DFT results

At the TPSS level, TiInAuCu2Se4 (P-42m, #111) shows a calculated band gap Eg of 1.18 eV.

At the rev-vdW-DF2+SOC level, V2FeS4 (C2/m, #12) shows a total magnetic moment per atom of 0.08 μB/atom.

According to DFT-r2SCAN, Nb12InAl3 (Pmmm) (-1.5% uniaxial strain along [010]) has an electronic density of states near the Fermi level (within about 0.4 eV) of 1.148 states/eV per atom, a strain energy Es of 2.258 meV per atom and a tension-positive uniaxial stress of -2.356 GPa.

At the PET-MAD-S 1.6+D3(BJ) (machine-learned potential) level, LiIn3P2Te2 (P-4m2) shows a Hill-averaged shear modulus GH of 19.26 GPa, an aggregate Young's modulus Y (VRH) of 50.14 GPa, a stiffness matrix element C11 of 83.32 GPa, a stiffness matrix element C12 of 16.70 GPa, a stiffness matrix element C13 of 31.20 GPa and a stiffness matrix element C33 of 56.34 GPa.

According to HSE06+D3, POI3 (Pmn2_1, #31) (uniaxial strain ∥ [001]: +0.5%) has a volume of 41.1 Å3/atom.

At the mBJ level, chalcopyrite ZnSiP2 (I-42d, #122) (+1.6% biaxial strain parallel to (001), zero out-of-plane strain) shows a CBM effective mass of 0.40 m₀. Measurements on unstrained ZnSiP2 (I-42d) find an electron mass of 0.4 m_e (single crystal).

At the DFT-r2SCAN level, NbCa2O4 (I4/mmm, #139) shows a mass density of 4.173 g/cm3, a mean nearest-neighbour distance of 2.060 Å, an a of 3.976 Å, a c-axis length of 11.94 Å and an avg. NN distance at the Ca site (9 neighbors) of 2.674 Å.

At the DD-r2SCANH level, GaNaO2 (R-3m, #166) shows a calculated band gap Eg of 3.59 eV.

According to DFT-HSE06, Ga3InP2Sb2 (Cmm2, #35) (constrained to the InAl3P2Sb2 lattice) has a calculated band gap Eg of 0.48 eV.

At the DFT-PBEsol level, Rb2InBiBr6 (Fm-3m) shows an extinction coefficient k at 193 nm of 0.521.

At the DFT-r2SCAN level, ordered Ga0.5Al0.5N (P3m1, #156) (P3m1 ordered phase, 38% dissimilar pairs) shows a mass density of 4.744 g/cm3, a mean nearest-neighbour distance of 1.907 Å, an a of 3.146 Å and a c-axis length of 20.38 Å.

At the r2SCAN+D3(BJ) level, CuF3 (C2/m, #12) shows a strong-absorption onset (α = 10 μm⁻¹) of 2.163 eV, an optical reflectivity at a wavelength of 589 nm of 20.58 %, a real refractive index (589 nm) of 2.591, an extinction coefficient k at 589 nm of 0.392, a real refractive index (193 nm) of 0.579 and an extinction coefficient k at 193 nm of 0.197.

According to SOGGA11, V2Nb2S5Se3 (Pm) (spins alternating (001) planes) has a total magnetic moment per atom of 0.06 μB/atom.

According to DFT-HSE06, AlZn2CuTe4 (C2, #5) has a calculated band gap Eg of 2.03 eV.

According to DFT-r2SCAN, InSr (Cmcm, #63) has a volume of 35.2 Å3/atom.

At the HSE06+D3(BJ) level, Nb2ZrHfN4 (P3m1, #156) shows an electronic density of states near the Fermi level (within about 0.2 eV) of 0.223 states/eV per atom.

According to LDA (VWN), NTe (Cmcm, #63) (relaxed from P21/c) (remark: doubtful: it includes the strain energy of another functional's geometry) has an energy difference ΔE with respect to the Cmcm phase of -1.83 meV per atom.

At the DFT-r2SCAN level, Sc4Ag2LiAl (R-3m) shows a stiffness matrix element C33 of 136.4 GPa, a stiffness matrix element C44 of 30.03 GPa, a Poisson's ratio from the Hill-averaged bulk and shear moduli of 0.295, a polycrystalline P-wave velocity of 5.116 km s⁻¹, a transverse sound velocity vt of the polycrystalline aggregate of 2.757 km s⁻¹ and a Debye temperature ΘD from the average sound velocity of 337.3 K.

At the HSE06+D3(BJ) level, C16H10O4S10 (P-1, #2) (remark: without LO-TO splitting) shows a highest-frequency Γ mode without LO–TO splitting of 3204 cm⁻¹.

According to HISS, NbCr5 (Cmmm) has a calculated band gap Eg of 0.00 eV.

At the PET-OMat-S (machine-learned potential) level, As2S2Se (Immm) shows a volume of 22.5 Å3/atom.

At the DFT-r2SCAN level, Pd8Hf (I4/mmm, #139) shows a volume of 15.3 Å3/atom.

At the mBEEF level, ZrHf4S9Te (P3m1, #156) (remark: doubtful: it includes the strain energy of another functional's geometry) shows a formation energy from the elements of -1.61 eV per atom.

At the DFT-HSE06 level, Mg2PN3 (Cmc21) shows an a of 9.701 Å, a b lattice parameter of 5.641 Å, a c-axis length of 4.693 Å, a mass density of 3.145 g/cm3, a mean nearest-neighbour distance of 1.774 Å and a shortest Mg–neighbor distance in the first coordination shell of 2.069 Å. Measurements on Mg2PN3 (Cmc21) find a = 9.705 Å (powder X-ray diffraction, on the paper's own axes).

According to vdW-DF3-opt1, KCN (Pmmn) has a K0 of 20 GPa. As measured, KCN (cubic, Fm-3m) has a bulk modulus of 14.3 GPa (single crystal, 298 K, derived from single-crystal elastic constants).

According to WC, Y4Sr4Ba (I4/mmm, #139) (constrained to the BaSr4Ca4 lattice) has an electronic density of states near the Fermi level (within about 0.2 eV) of 2.238 states/eV per atom.

At the DFT-PBEsol level, Ir3MnNb2 (Cmmm, #65) (parallel spin configuration) shows an electronic density of states near the Fermi level (within about 0.4 eV) of 0.667 states/eV per atom, a DOS spin polarization near EF of -16.12 % and a maximum local spin moment of 1.315 Bohr magnetons.

According to optB88-vdW, AuLaO2 (Pnnm, #58) has a CBM effective mass of 0.45 m₀.

At the DFT (LDA) level, NiCo2Fe (I-4m2, #119) ((001)-plane biaxial strain: -1.6%) shows an electronic density of states near the Fermi level (within about 0.2 eV) of 1.042 states/eV per atom, an average Fermi velocity of 2.701 10⁵ m/s, a DOS spin polarization near EF of -25.13 %, a maximum local spin moment of 2.389 Bohr magnetons, an E_MCA (positive: easy axis, negative: easy plane) of 0.070 meV per atom and a MAE per unit volume (positive for easy-axis anisotropy) of 1.112 MJ/m³.

According to DFT-r2SCAN, AlCuSiTe4 (I-4, #82) ((001)-plane biaxial strain: -3%) has a volume of 28.9 Å3/atom.

According to PET-OMat-S (machine-learned potential), Li2Na2Rb3CsTe4 (Fmm2, #42) has a volume of 36.7 Å3/atom.

According to DFT-r2SCAN, Al4Mo3 (I4/mmm, #139) has a volume of 15.2 Å3/atom.